First-principles data

Q: What does GLLB-SC give for a two-dimensional crystal of tungsten disulphide (P6₃/mmc, no. 194) (2-layer stack)?
A: The calculated energy gap is 2.0 eV.
Experimentally, WS2 (monolayer, P63/mmc) has an optical gap of 1.96 eV (monolayer, 300 K, photoluminescence).

Task: estimate the PW91 result for rutile SnO2 (P42/mnm).
Answer: calculated energy gap 0.7 eV
In experiments on SnO2 (P42/mnm), the band gap is 3.6 eV (rutile, single crystal).